{"compound": "SbTe2F6", "space_group": "P-1", "method": "HSE06+D3", "calculated bandgap energy [eV]": 1.24}
{"compound": "Ti₈C₃N₂", "space_group": "R3̄m, #166", "method": "DFT (r2SCAN)", "elastic shear modulus [GPa]": 110, "elastic modulus (E) [GPa]": 277}
{"compound": "orthorhombic LaGaO3", "space_group": "Pnma", "method": "DFT (r2SCAN)", "elongation of the Wulff shape": 1.031, "flatness of the Wulff construction": 1.07, "area fraction of the dominant facet family in the Wulff shape [%]": 49, "average surface energy of the equilibrium crystal shape [J/m²]": 1.30, "formation energy E_f of 5 nm NPs [eV atom⁻¹]": -2.844, "equilibrium morphology sphericity": 0.95}
{"compound": "Sc₄Nb₃SbP₈O₄₈S₄", "space_group": "P1, #1", "method": "r2SCANh", "formation enthalpy [eV atom⁻¹]": -2.47}
{"compound": "monoclinic Pt₃Si", "system": "boron interstitial", "method": "DFT (r2SCAN)", "B binding energy (one added atom) [eV]": -0.83, "lattice volume expansion due to a single boron interstitial [Å3]": 13.1, "B-induced change in net cell magnetic moment (one atom added) [μ_B]": 0.00}
{"compound": "tellurium pentoxide", "space_group": "P2₁, #4", "method": "HSE06+D3", "calculated smallest direct gap [eV]": 3.68, "calculated fundamental gap including spin–orbit effects [eV]": 3.40, "density ρ [g/cm³]": 5.85, "ΔE vs. competing phases [meV per atom]": 1, "experimental value": "density = 5.69 g/cm³"}
{"compound": "Co₂Y₂Ge₂C", "space_group": "C2/m, #12", "method": "DFT (r2SCAN)", "formation enthalpy [eV atom⁻¹]": -0.62}
{"compound": "InSbS₃", "space_group": "Pnma, #62", "method": "HSE06+D3", "calculated bandgap energy [eV]": 2.04}
{"compound": "V₄FeNiO₁₂", "space_group": "C2, #5", "method": "r2SCAN+U", "formation enthalpy [eV atom⁻¹]": -2.15}
{"compound": "PrSbO₄", "space_group": "P2₁/c, #14", "method": "hybrid DFT (HSE06)", "remark": "without spin-orbit coupling", "electron Fermi-surface complexity factor calculated with the HSE06 hybrid functional": 1, "smallest principal electron effective mass (HSE06) [m0]": 0.46, "me* (HSE06, heaviest direction) [m0]": 0.73, "minimum vertical separation between the two lowest conduction bands near the CBM (HSE06) [eV]": 1.85, "assured n-type complexity factor calculated with the HSE06 hybrid functional": 1, "assured conduction-band density of states effective mass at the HSE06 level [m0]": 0.54}
{"compound": "scheelite-type rubidium perrhenate", "system": "neutral vacant oxygen site", "method": "r2SCAN+rVV10", "vacancy-induced change in total magnetic moment [μ_B]": 0.00}
{"compound": "alpha-lead monoxide", "space_group": "P4/nmm, #129", "method": "HSE06+D3", "volume [Å³/atom]": 19.1, "experimental value": "volume = 19.68 Å³/atom (77 K, diffraction)"}
{"compound": "Ta₂LaSrO₃N₃", "space_group": "P1, #1", "method": "r2SCAN+rVV10", "elastic shear modulus [GPa]": 97, "elastic modulus (E) [GPa]": 246}
{"compound": "PtOsTa₆", "space_group": "Pm3̄, #200", "method": "DFT (r2SCAN)", "K0 [GPa]": 254}
{"compound": "Al₃Zr₃C₅", "space_group": "P6₃/mmc, #194", "system": "(0001) facet", "method": "DFT (r2SCAN)", "ΔE_ads(OH) at the r²SCAN level [eV]": -2.01, "r2SCAN-calculated chlorine adsorption energy ΔE_Cl [eV]": -2.54, "ΔE(Cl*) − ΔE(OH*) computed with r2SCAN [eV]": -0.538}
{"compound": "Mg₂₆SiSe₂₇", "space_group": "Fm3̄m, #225", "method": "DFT (r2SCAN)", "formation enthalpy [eV atom⁻¹]": -1.40}
{"compound": "Zr₄BN₂", "space_group": "Cmcm, #63", "method": "DFT (r2SCAN)", "specific surface energy of the easiest face in its most favourable termination [J/m²]": 2.07, "work function Φ for the most stable facet and termination [eV]": 3.52}
{"compound": "tetragonal AIS", "method": "a fit to the RPA's screening (on r2SCAN's bands)", "screening parameter μ [Å⁻¹]": 1.22}
{"compound": "YBaLiTe₃", "space_group": "Cmcm, #63", "system": "(011) facet", "method": "r2SCAN+rVV10", "surface energy σ [J/m²]": 0.47}
{"compound": "MgAu₂S₄O₁₆", "space_group": "Fdd2, #43", "method": "DFT (r2SCAN)", "electron polaron level below the CBM [eV]": 1.71, "electron self-trapping energy [eV]": 0.90, "energy level below the CBM of an electron self-trapped on Au [eV]": 1.71}
{"compound": "FeTiTaO6", "space_group": "P42nm", "method": "r2SCAN+U", "density ρ [g/cm³]": 6.44, "ΔE vs. competing phases [meV per atom]": 15}
{"compound": "HfScN", "space_group": "P3m1, #156", "method": "DFT (r2SCAN)", "K0 [GPa]": 139}
{"compound": "YAP (yttrium monoaluminate)", "method": "DFT (r2SCAN)", "density ρ [g/cm³]": 5.35, "ΔE vs. competing phases [meV per atom]": -2, "cohesive energy Ec [eV atom⁻¹]": 6.88, "experimental value": "density = 5.35 g/cm³ (orthorhombic perovskite)"}
{"compound": "HfSi₂O₆", "space_group": "C2/c, #15", "method": "hybrid DFT (HSE06)", "calculated smallest direct gap [eV]": 7.52}